Computed values

| crystal | space group | case | method | remark | result | measured |
|---|---|---|---|---|---|---|
| trigonal Cu2InAlO4 | P-3m1, no. 164 | +1% (10-10) biaxial strain | PBEsol | - | lowest Γ-point phonon frequency excluding acoustic modes (imaginary reported as negative) 54.84 cm^-1 | - |
| cubic Mn6FeNi | Pm-3, no. 200 | - | PBE | doubtful | V/N 10.7 Å^3/atom | - |
| rock-salt ZrN | Fm-3m | - | PBE | - | V/N 12.3 Å^3/atom | volume = 11.99 Å³/atom (diffraction) |
| monoclinic Zr2Sn2SSe7 | Cm, no. 8 | -1.5% (100) biaxial strain | PBE+D3(BJ) | - | longest center-to-vertex distance in the S coordination polyhedron 2.775 Å; ε⊥ (normal to the (100) plane) 1.821 % | - |
| Cs2CoSe2 | Ibam | -0.8% biaxial strain in the (100) plane | PBEsol | not the ground state | net magnetic moment μ 0.60 μ_B/atom | - |
| WHf2SiO8 | Pm | - | PBEsol | - | V/N 10.9 Å^3/atom | - |
| orthorhombic InAuO | Cmme, no. 67 | - | LDA | - | V/N 18.9 Å^3/atom | - |
| monoclinic Ti2SiGe | P2/m, no. 10 | -1.5% (001) biaxial strain | PBEsol | - | density of electronic states g(E) within roughly 0.2 eV on either side of the Fermi level 0.562 states/eV per atom; strain energy 5.815 meV/atom; ⟨σ∥⟩ (tension positive) -3.996 GPa | - |
| trigonal MoReSe2Te2 | P3m1, no. 156 | - | LAK | - | computed Eg 0.00 eV | - |
| trigonal Cd4SSeTe2 | P3m1, no. 156 | -1.5% (0001) biaxial strain | MACE-MPA-0 (machine-learned potential) | - | V/N 31.9 Å^3/atom | - |
| tetragonal NaNbO3 | P4/mbm, no. 127 | - | LAK | doubtful: it includes the strain energy of another functional's geometry | relative energy E_rel (reference: Pm-3m structure) -28.09 meV/atom | - |
| zinc-blende GaP | F-43m, no. 216 | - | GFN1-xTB (tight binding) | - | V/N 22.5 Å^3/atom | volume = 20.24 Å³/atom (diffraction) |
| rhombohedral KNaBi2O6 | R3, no. 146 | fixed KNaNb2O6 cell | PBE | doubtful: the result may have an error that comes from the set-up or the analysis | d_avg (Bi site to first-shell neighbours) 2.093 Å | - |
| hexagonal WMoS4 | P-6m2, no. 187 | +1% strain applied along the [11-20] axis | optB88-vdW | - | computed Eg 0.82 eV | unstrained WMoS4 (alloy, P63/mmc): band gap = 1.4 eV (photoluminescence at ambient conditions) |
| cubic ScCd3C | Pm-3m, no. 221 | fixed ScAg3C cell | LDA (VWN) | doubtful | density of electronic states g(E) within roughly 0.2 eV on either side of the Fermi level 0.373 states/eV per atom | - |
| AlB3As4 | P-43m | - | HSE06 | - | computed Eg 1.56 eV | - |
| trigonal HgZrNSb | P3m1, no. 156 | - | PBE | doubtful | lattice parameter c 5.853 Å; d_avg (Zr site to first-shell neighbours) 1.863 Å | - |
| Zn2SSe | R3m | - | SevenNet-0 (machine-learned potential) | - | bulk modulus B 64 GPa | - |
| ZrSnSe2Te2 | - | sheet, uniaxial Δa/a0 = +4.8% at fixed transverse dimensions, with a the shortest lattice vector | CHGNet 0.3.0 (machine-learned potential) | - | strain energy 3.879 meV/atom; uniaxial membrane stress (negative in compression) 0.461 N/m | - |
| orthorhombic Ca2ZrSnO6 | Pmm2, no. 25 | - | rigid-ion Morse (force field) | - | lowest Γ-point phonon frequency excluding acoustic modes (imaginary reported as negative) 61.08 cm^-1 | - |
| high quartz (SiO2) | - | - | HSE06 | - | computed Eg (direct) 7.753 eV | SiO2 (P42/mnm): optical gap = 8.75 eV (single crystal, 290 K, optical absorption threshold) |
| rhombohedral Ge2BiInTe5 | R3m, no. 160 | pressurized to 3 GPa | rev-vdW-DF2 | - | unit cell dimension a 4.164 Å; lattice parameter c 51.28 Å; ρ 7.161 g/cm^3; average nearest-neighbor distance 2.918 Å; mean bond length between the In site and its 6 nearest neighbours 2.994 Å | - |
| cubic Al | Fm-3m, no. 225 | pressurized to 9 GPa | PBEsol | - | density of electronic states g(E) within roughly 0.2 eV on either side of the Fermi level 0.354 states/eV per atom; Fermi-surface average of vF 14.81 10⁵ m/s | - |
| trigonal TaSiC2 | P3m1, no. 156 | P3m1 chemical order, 12% hetero-pairs | PBEsol | - | relative energy vs. the P3m1 ordering with 25% heteroatomic pairs -47.10 meV/atom | - |